Simulation summary

When the (001) surface of IrSb2 (P21/c) (6.1 Å film) is calculated with DFT (PBEsol), the calculated bandgap energy is 0.00 eV. When bulk IrSb2 (P21/c) is measured, the band gap is 0.98 eV (polycrystal, from high-temperature transport measurements).
When a neutral arsenic self-interstitial in triclinic In₇PAs₄Sb₂ (P1) (28-atom supercell, elemental reference states) is calculated with r2SCAN meta-GGA (remark: doubtful), the formation energy E_f is 2.86 eV.